DFT results

## ordered SnS1.5Se0.5 in P3m1, #156, on the lattice of Zr2S3Se
rev-vdW-DF2 results
mean NN distance: 2.610 Å
average Sn-site bond length (6 nearest neighbors): 2.618 Å

## rock-salt MnTe in Fm-3m
DFT (LDA) results
remark: not the ground state
magnetic moment per atom: 1.93 μB/atom

## ordered Ge2.5Si0.5N4 in Pm, #6, +3.6% shear strain between [010] and [001]
CHGNet 0.3.0 (machine-learned potential) results
elastic strain energy: 1.468 meV/atom
shear stress σ_s: 1.060 GPa

## InBN2 in P-4m2, #115
DFT (LDA) results
volume per atom: 9.8 Å^3/atom

## NiAs-type MoN in P63/mmc
DFT-r2SCAN results
volume per atom: 10.0 Å^3/atom
measured: MoN (P63mc): volume = 10.01 Å³/atom (diffraction)

## HfSSe in P-3m1, #164
rev-vdW-DF2 results
remark: without LO-TO splitting
highest optical phonon frequency at Γ: 314 cm^-1

## ScInAl2N4 in I-4
optB88-vdW results
remark: doubtful
harmonic mean of the directional hole effective masses: 1.567 m_e

## Ni3Fe in R-3m, at 12 GPa
DFT-PBEsol results
a-axis length: 2.416 Å
cell parameter along the c axis: 23.81 Å
theoretical density: 9.599 g cm⁻³
mean NN distance: 2.416 Å
smallest first-neighbour distance of iron: 2.416 Å
maximum first-shell Fe–neighbour separation r_max: 2.425 Å

## Zn5Hg2SeTe6 in Imm2, #44
Stillinger-Weber (force field) results
modulus of rigidity (Hill average): 19.77 GPa
VRH-averaged elastic modulus E: 52.76 GPa
isotropic Poisson ratio (VRH): 0.334
longitudinal sound velocity v_l (polycrystalline): 3.506 km s⁻¹
isotropic aggregate V_S: 1.751 km s⁻¹
elastic Debye temperature θ_D: 190.5 K

## In2Sb2Se3Te3 in Imm2, -3% uniaxial strain along [001]
DFT (LDA) results
calculated E_gap: 0.00 eV

## ordered Hf0.25Ti0.75Si0.75Ge0.25 in Pm, #6
PET-OMAD-S (machine-learned potential) results
lowest zone-centre optic mode frequency (negative when imaginary): 120.5 cm^-1

## ordered BaCl0.4Br1.6 in P4/n, #85
HSE06@PBE results
calculated E_gap: 5.54 eV